{"formula": "KCuTe", "sg": "P6₃/mmc", "xc": "HSE06 hybrid DFT", "computed direct gap E_g^dir [eV]": 1.65}
{"formula": "Ba₃Ga₃SbSi₂O₁₄", "sg": "P321", "xc": "r2SCAN meta-GGA", "ε(0)": 10.5}
{"formula": "HgAsO₃", "sg": "P-31m", "xc": "r2SCAN meta-GGA", "computed E_P at the smallest direct gap [eV]": 4.05}
{"formula": "ScBC", "sg": "P-6m2", "xc": "r2SCAN meta-GGA", "E_compound − E_competing phases [meV/atom]": 36, "DOS at the Fermi level [per eV per atom]": 0.09}
{"formula": "NaAgIn₄Pb", "sg": "P4/mmm", "xc": "r2SCAN+rVV10", "ΔH_f [eV/atom]": -0.09}
{"formula": "CeOsPN", "sg": "P4/nmm", "xc": "r2SCAN meta-GGA", "cell volume per atom [Å³ per atom]": 15.7}
{"formula": "Zr6ZnBi2", "sg": "P-62m", "xc": "r2SCAN meta-GGA", "net magnetic moment μ [μB/atom]": 0.00}
{"formula": "K₆HgSe₄", "sg": "P6₃mc", "xc": "r2SCAN+rVV10", "mass density [g/cc]": 3.45, "E_compound − E_competing phases [meV/atom]": -38, "E_coh per atom [eV/atom]": 2.75, "measured": "density 3.404 g/cm³ (hexagonal, X-ray density)"}
{"formula": "Rb2(NO2)Cl", "sg": "Amm2", "xc": "r2SCAN+rVV10", "mass density [g/cc]": 3.23, "E_compound − E_competing phases [meV/atom]": 25, "E_coh per atom [eV/atom]": 3.67}
{"formula": "Ga₂SeS", "sg": "P3m1", "xc": "r2SCAN+D4", "net magnetic moment μ [μB/atom]": 0.00}
{"formula": "Cu₃Ga₄Ge", "sg": "I4/mcm", "xc": "r2SCAN meta-GGA", "net magnetic moment μ [μB/atom]": 0.00}
{"formula": "Sb₂O₃(TeO₃)", "sg": "P2₁", "xc": "r2SCAN meta-GGA", "computed direct gap E_g^dir [eV]": 2.84}
{"formula": "AgCu2SbTe4", "sg": "I-42m", "xc": "r2SCAN meta-GGA", "net magnetic moment μ [μB/atom]": 0.00}
{"formula": "K₄HfTe₃Cl₂", "sg": "Cmcm", "xc": "r2SCAN, of the electrons alone, at long wavelengths", "optical anisotropy Δn": 1.215, "refr. index": 2.393}
{"formula": "CaZnGa", "sg": "P-6m2", "case": "wavelength: 574, thickness: 10", "xc": "PBEsol, for the best-conducting or the mean polarisation", "lowest plasmon energy ħω_p (highest-conductivity or averaged polarization) [eV]": 12.03}
{"formula": "α-Bi2O2(SeO3)", "sg": "Aem2", "xc": "HSE06 hybrid DFT", "ε_∞": 4.26, "frequency of the lowest-lying optic mode at the zone centre [1/cm]": 12, "frequency of the highest optical mode at the Γ point (LO–TO splitting included) [1/cm]": 852}
{"formula": "BaAu2Al2", "sg": "I4/mmm", "xc": "r2SCAN meta-GGA", "mass density [g/cc]": 8.29, "E_compound − E_competing phases [meV/atom]": 24, "E_coh per atom [eV/atom]": 3.88, "DOS at the Fermi level [per eV per atom]": 0.52}
{"formula": "CsLiTe", "sg": "P63/mmc", "xc": "HSE06 hybrid DFT", "computed energy band gap [eV]": 2.74}
{"formula": "CaPtGa", "sg": "Pnma", "xc": "r2SCAN meta-GGA", "DOS at the Fermi level [per eV per atom]": 0.548}
{"formula": "MgCdAs", "sg": "F-43m", "xc": "DFT (PBEsol)", "cell volume per atom [Å³ per atom]": 23.3}
{"formula": "LiAgAu₂", "sg": "P4/mmm", "xc": "r2SCAN, from the optical spectrum", "ħω_p (Drude) [eV]": 7.52}
{"formula": "Cs2PuCl6", "sg": "P-3m1", "xc": "DFT-LDA", "TDDFT absorption depth at 30.4 nm [nm]": 68.0, "TDDFT absorption depth at 58.4 nm [nm]": 11.5, "reflectance at a wavelength of 30.4 nm from time-dependent density functional theory [%]": 0.41, "reflectance at a wavelength of 58.4 nm from time-dependent density functional theory [%]": 10.3, "ratio of the absorption depth at 30.4 nm to that at 58.4 nm": 5.9}
{"formula": "zinc nitride fluoride", "sg": "Pna2₁", "xc": "r2SCAN+rVV10", "mass density [g/cc]": 5.21, "E_compound − E_competing phases [meV/atom]": 14, "E_coh per atom [eV/atom]": 3.27}
{"formula": "hexagonal BaVSe3", "sg": "P63/mmc", "xc": "r2SCAN meta-GGA", "cell volume per atom [Å³ per atom]": 25.4, "measured": "volume 24.87 Å³/atom (diffraction)"}